Crystal  Space group  System  experimental value  Theory  Average volume per atom [Å³/atom]
C5H6O2  P2_1/c  at 3 GPa  C5H6O2 (P21/c) at ambient pressure: volume 9.14 Å³/atom (163 K, diffraction)  PET-OMAD-S+D3(BJ) (machine-learned potential)  7.2
C6H14O5  C2  at 6 GPa  C6H14O5 (C2) at ambient pressure: volume 7.92 Å³/atom (296 K, diffraction)  r2SCAN+D3(BJ)  6.3